First-principles data

| formula | space group | system | measured | theory | remark | result |
|---|---|---|---|---|---|---|
| Ni2Mo3O12 | Pbcn | - | - | r²SCAN+U | - | formation energy per atom -1.55 eV atom⁻¹ |
| alpha-silver vanadium trioxide | - | - | volume = 14.08 Å³/atom (diffraction) | r2SCAN meta-GGA | - | atomic volume 14.4 Å3/atom |
| NaAgGaAlO4 | Pc | (011) surface | - | r2SCAN meta-GGA | may be polar | surface energy 1.18 J m⁻² |
| Pt2FeAl | Pmmn | - | - | r2SCAN meta-GGA | - | net magnetization 0.00 μB/atom |
| magnesium metatitanate | P2₁/c | neutral vacant oxygen site (Va_O), O-rich | - | r2SCAN meta-GGA | - | E_form 5.95 eV |
| YHfAu5 | P4/nmm | (111) surface | - | r2SCAN meta-GGA | - | surface energy 1.07 J m⁻² |
| RbLiO | Pnma | (001) face | - | G0W0@r²SCAN, with the vacuum from r²SCAN | - | G0W0 ionization potential 3.55 eV; E_vac − E_CBM (G_0W_0) -1.29 eV |
| LiRh₃O₆ | C2/m | - | - | r2SCAN meta-GGA | the magnetic order is undecided | maximum local magnetic moment 0.19 μ_B; saturation magnetisation μ_0M_s 0.09 T; magnitude of the spin polarization at the Fermi level 38 %; magnetic energy difference ΔE = E_other − EFM (lowest-energy other order) 1 meV per magnetic atom |
| CuAl₂₁S₃₂ | P4̄m2 | - | - | r²SCAN+rVV10 | - | calculated density 2.82 g/cm3; ΔE vs. competing phases 9 meV/atom; cohesive energy 4.59 eV atom⁻¹ |
| Pd₁₂Cu₃Ge₄ | I4̄3d | - | - | r2SCAN meta-GGA | - | calculated density 10.64 g/cm3; ΔE vs. competing phases 99 meV/atom; cohesive energy 4.31 eV atom⁻¹; DOS at the Fermi level 0.36 per eV per atom |
| K₂In(HF₂)S₂ | C222₁ | - | - | an optimally tuned hybrid with spin-orbit coupling | - | computed electronic band gap 4.08 eV |
| Rb₃W₂O₈ | C2/m | - | - | HSE06 hybrid DFT | the magnetic order is undecided | maximum local magnetic moment 0.45 μ_B; saturation magnetisation μ_0M_s 0.05 T |